Simulation summary

Compound	Symmetry	Case	Functional	Remark	Result	expt.
FePS	P21/c, no. 14	Si on the P site, 25% Si doping	DFT-PBEsol	doubtful: the moment doesn't fit the electron count, so bands are partly filled on this k-mesh	calculated largest E_g near the Fermi energy 0.340 eV; calculated HOMO-LUMO gap 0.000 eV	undoped FePS (arsenopyrite type, P21/c): band gap 0.25 eV (ceramic, thermal gap, from data above 500 K, resistivity versus temperature)
ordered K1.5Na0.5CuAs	Pm, no. 6	Pb on the Na site, 1-in-4 replacement	hybrid DFT (HSE06)	doubtful	calculated largest E_g near the Fermi energy 0.747 eV	-
In2S3 (indium(III) sulfide)	I41/amd, no. 141	Ga on the In site (site 1 of 3), 1-in-16 replacement	hybrid DFT (HSE06)	-	calculated largest E_g near the Fermi energy 1.864 eV; calculated HOMO-LUMO gap 1.864 eV	undoped In2S3 (I41/amd): band gap 2.12 eV (powder, optical characterisation)
Cu2ZnSiS4	Pc	-	hybrid DFT (HSE06)	-	calculated largest E_g near the Fermi energy 3.092 eV; calculated HOMO-LUMO gap 3.092 eV	Cu2ZnSiS4 (wurtz-stannite, Pmn21): band gap 2.97 eV (300 K, indirect)
MgO (magnesium oxide)	Fm-3m, no. 225	As on the Mg site, 1-in-27 replacement	DFT (LDA)	-	calculated largest E_g near the Fermi energy 3.569 eV; calculated HOMO-LUMO gap 0.000 eV	undoped MgO (Fm-3m): band gap 7.8 eV
BeP2	C2/c	-	hybrid DFT (HSE06)	-	calculated largest E_g near the Fermi energy 1.566 eV; calculated HOMO-LUMO gap 1.566 eV	-
stannite Cu2CdSnTe4	-	Fe on the Cu site, 25% Fe doping	r²SCAN50	doubtful: the cells may be in different spin or electronic states, so their differences needn't come from the stated change	calculated largest E_g near the Fermi energy 0.981 eV; calculated HOMO-LUMO gap 0.000 eV; net spin magnetisation per cell 3 μB; highest spin moment of any atom 3.679 μB	-
AgHg2AlTe4	I-42m, no. 121	Ga on the Hg site, 1-in-8 replacement	sX-LDA	-	calculated largest E_g near the Fermi energy 0.494 eV; highest spin moment of any atom 0.081 μB	-
Pb2CdS3	Immm, no. 71	-	evGW0@r²SCAN	-	calculated largest E_g near the Fermi energy 1.313 eV; calculated HOMO-LUMO gap 1.313 eV	-
ordered Cd0.5Hg0.5S	Pna21, no. 33	Zn on the Hg site, 1-in-8 replacement	HISS	-	calculated largest E_g near the Fermi energy 1.915 eV; calculated HOMO-LUMO gap 1.915 eV	-
FrHO	Cmc21, no. 36	neutral Fr interstitial, 36-atom supercell	hybrid DFT (HSE06)	-	calculated largest E_g near the Fermi energy 4.549 eV; calculated HOMO-LUMO gap 0.000 eV	-
Al3PAsSb	C2221, no. 20	Ga on the Al site (next to 2 P and 2 Sb), 1-in-12 replacement	DD-r²SCANH	-	calculated largest E_g near the Fermi energy 1.959 eV; calculated HOMO-LUMO gap 1.959 eV	-